First-principles data

We ran r2SCAN on CrCl3 [P6_3/mcm] and found that its cell volume per atom is 25.4 A^3/atom. When CrCl3 (P3212) is measured, the volume is 22.60 Å³/atom (diffraction).
We ran r2SCAN on Mn3NiSi4 [R3] and found that its cell volume per atom is 11.4 A^3/atom.
We ran r2SCAN+rVV10 on ScInTe2 [R-3m] and found that its cell volume per atom is 30.1 A^3/atom.
We ran PBE on CsSbF6 [Fm-3m] and found that its cell volume per atom is 30.4 A^3/atom. Experiment gives CsSbF6 (R-3) a volume of 18.62 Å³/atom (diffraction).
We ran r2SCAN on CsTiTaO5 [C2/m] and found that its cell volume per atom is 15.7 A^3/atom.
When CaSc2S4 [Pnma] is calculated with r2SCAN, the cell volume per atom is 20.8 A^3/atom. As measured, it has a volume of 20.63 Å³/atom (diffraction).
When NaCd3 [Fm-3m] is calculated with r2SCAN, the cell volume per atom is 22.1 A^3/atom.
We ran r2SCAN+U+rVV10 on Rb2MnICl3 [I4mm] and found that its cell volume per atom is 31.6 A^3/atom.
When CsRb2TlSe2 [P2_1/m] is calculated with r2SCAN+rVV10, the cell volume per atom is 36.6 A^3/atom.
When Th3O5F2 [R-3m] is calculated with r2SCAN, the cell volume per atom is 14.0 A^3/atom.
We ran r2SCAN+rVV10 on ordered Cs0.5K0.25Li0.25Br [P4_2/mcm] and found that its cell volume per atom is 36.9 A^3/atom.
We ran r2SCAN on RbCuTe [P6_3/mmc] and found that its cell volume per atom is 31.0 A^3/atom.
When LaRh2Ga3 [P6/mmm] is calculated with PBE, the cell volume per atom is 18.3 A^3/atom.
We ran LDA on BaCu2As2 [I4/mmm] and found that its cell volume per atom is 19.1 A^3/atom.
We ran r2SCAN on SrPt2Ge2 [P4/nmm] and found that its cell volume per atom is 19.7 A^3/atom.
We ran r2SCAN on L12 Ni3Ge and found that its cell volume per atom is 11.0 A^3/atom.
When Mn3OF5 [C2/m] is calculated with r2SCAN+U, the cell volume per atom is 12.5 A^3/atom.
When KAgFe2O4 [P-3m1] is calculated with r2SCAN+U, the cell volume per atom is 12.5 A^3/atom.
When Cu3Tc4O12 [Im-3] (spin-unpolarized) is calculated with r2SCAN, the cell volume per atom is 10.4 A^3/atom.
When LiCoSe2 [P-3m1] is calculated with r2SCAN+rVV10, the cell volume per atom is 16.3 A^3/atom.
When CaPbTi2O6 [R3] is calculated with r2SCAN, the cell volume per atom is 11.9 A^3/atom.
We ran r2SCAN+rVV10 on AgBaGdTe3 [Cmcm] and found that its cell volume per atom is 32.4 A^3/atom.
When RbMn3AlO8 [R-3m] is calculated with r2SCAN+rVV10, the cell volume per atom is 14.4 A^3/atom.
We ran r2SCAN on PaNiP [P-6m2] and found that its cell volume per atom is 16.7 A^3/atom.